compound, system, method, remark, result, experiment
3R-RhAgO₂, -, DFT-PBEsol, without LO-TO splitting, top optical phonon 607 cm-1, -
cubic BP, -, GW (G0W0 from PBE), -, computed smallest direct gap 4.329 eV, "BP (F-43m): smallest direct gap = 4.25 eV (film, photo- and electroreflectance)"
AlB2-type ScB₂, -, PET-MAD-S 1.6 (machine-learned potential), -, lowest optical phonon at the zone centre (negative if imaginary) 423.1 cm⁻¹, -
tetragonal GeO₂, (001)-plane biaxial strain: -3.6%, rigid-ion Morse (force field), -, "energy relative to the unstrained cell 42.95 meV/atom; mean in-plane stress, positive in tension -21.62 GPa", -